First-principles data

ReTiW2 in F-43m / r2SCAN meta-GGA / volume 15.4 Å³/atom
Y2Co2NiB6 in Cmmm / r2SCAN meta-GGA / volume 10.4 Å³/atom
EuNiN in P42/mmc / r2SCAN meta-GGA / volume 15.6 Å³/atom
Cu8FeNb4O32Sr8Y3 in Imm2 / r²SCAN+U / volume 12.3 Å³/atom
Li3Tl in Fm-3m / r2SCAN meta-GGA / volume 18.4 Å³/atom; vs measured: volume = 18.55 Å³/atom (diffraction)
Co2CuY2 in Immm / r2SCAN meta-GGA / volume 18.0 Å³/atom
Sb3SeY4 in Cmmm / r²SCAN+rVV10 / volume 28.1 Å³/atom
Al4C6Hf3 in R-3m / r2SCAN meta-GGA / volume 11.9 Å³/atom
CeCo2Zn in P6_3/mmc / r2SCAN meta-GGA / volume 15.8 Å³/atom
Hf7Pd16RuSn8 in Fm-3m / r2SCAN meta-GGA / volume 17.5 Å³/atom
yttrium carbodiimide (Y2(CN2)3) in R-3c / r²SCAN+rVV10 / volume 16.1 Å³/atom
ScBr3 in P63/mmc / r²SCAN+rVV10 / volume 34.8 Å³/atom
SnTeY2 in I4_1/amd / r²SCAN+rVV10 / volume 29.6 Å³/atom
Hg-1212 (Ba2CaCu2HgO6) in P4/mmm / r2SCAN meta-GGA / volume 15.9 Å³/atom
C3Se2Ti5 in R-3m / r2SCAN meta-GGA / volume 12.7 Å³/atom
Zr5Sb3Se in P63/mcm / r²SCAN+rVV10 / volume 21.3 Å³/atom
polonium dioxide (PoO2) in Fm-3m / r2SCAN meta-GGA / volume 13.5 Å³/atom; vs measured: volume = 15.33 Å³/atom (diffraction)
Co2Fe5 in R-3m / r2SCAN meta-GGA / volume 11.5 Å³/atom
Ag8Y in I4/mmm / r2SCAN meta-GGA / volume 18.6 Å³/atom
AsCuGa2Te2 in I-4m2 / HSE06 hybrid DFT / volume 26.0 Å³/atom
sodium thiocyanate (NaSCN) in Pnma / r²SCAN+rVV10 / volume 18.1 Å³/atom; vs measured: volume = 19.36 Å³/atom (diffraction)
(NH4)2PtCl6 in Fm-3m / r²SCAN+rVV10 / volume 13.5 Å³/atom
BaMg2Sb2 in P-3m1 / r²SCAN+rVV10 / volume 32.1 Å³/atom; vs measured: volume = 31.92 Å³/atom (diffraction)
layered perovskite F4K2Mg / r2SCAN meta-GGA / volume 14.7 Å³/atom